DFT results

## CdPb4Se3Te2 [Cm]
MACE-MPA-0 (machine-learned potential) results
remark: without LO-TO splitting
ω_max(Γ): 130 cm^-1

## Pd3Ni5 [P4/mmm, #123]
PET-OMat-S (machine-learned potential) results
remark: without LO-TO splitting
ω_max(Γ): 258 cm^-1

## C24H15F6O8BiS8 [P-1, #2]
SevenNet-l3i5+D3(BJ) (machine-learned potential) results
remark: without LO-TO splitting
ω_max(Γ): 3170 cm^-1

## Ga2NSb [P3m1, #156], P = 10 GPa
PBEsol results
remark: without LO-TO splitting
ω_max(Γ): 606 cm^-1

## CuBiTe [C2/c]
PBEsol results
remark: without LO-TO splitting
ω_max(Γ): 195 cm^-1

## ErMoN2 [R-3m, #166]
MACE-MPA-0 (machine-learned potential) results
remark: not the ground state; without LO-TO splitting
ω_max(Γ): 509 cm^-1

## BaLaPd2As2 [P-3m1, #164]
PET-OMat-S (machine-learned potential) results
remark: without LO-TO splitting
ω_max(Γ): 191 cm^-1

## CuPt-ordered GaP0.5As0.5 [R3m, #160], P = 0.5 GPa
CHGNet 0.3.0 (machine-learned potential) results
remark: without LO-TO splitting
ω_max(Γ): 244 cm^-1

## C3H5F5NNb [Pna2_1, #33]
r²SCAN+D3(BJ) results
remark: without LO-TO splitting
ω_max(Γ): 3168 cm^-1

## CaNiSi2 [Cmmm, #65]
PET-OMat-S (machine-learned potential) results
remark: without LO-TO splitting
ω_max(Γ): 425 cm^-1

## Zr4IrZn3 [Pmmm, #47]
r2SCAN results
remark: doubtful: it relaxed to a cell whose proportions differ from the given one's by over 8%; without LO-TO splitting
ω_max(Γ): 247 cm^-1

## CClN [I4mm, #107], P = 4 GPa
r²SCAN+D3(BJ) results
remark: without LO-TO splitting
ω_max(Γ): 2265 cm^-1
measured: CClN (Pmmn) at ambient pressure: highest zone-centre phonon = 2210 cm⁻¹ (polycrystal, 78 K, Raman)

## W2FePt9 [P4/mmm, #123]
PBEsol results
remark: without LO-TO splitting
ω_max(Γ): 189 cm^-1

## Ta2Pd4Cu3 [C2/m, #12]
PET-OMat-S (machine-learned potential) results
remark: without LO-TO splitting
ω_max(Γ): 210 cm^-1

## CaZrN2 [R-3m]
SevenNet-0 (machine-learned potential) results
remark: without LO-TO splitting
ω_max(Γ): 565 cm^-1

## C14H12F12I2N2 [P-1, #2], P = 6 GPa
PET-MAD-S 1.6+D3(BJ) (machine-learned potential) results
remark: without LO-TO splitting
ω_max(Γ): 3212 cm^-1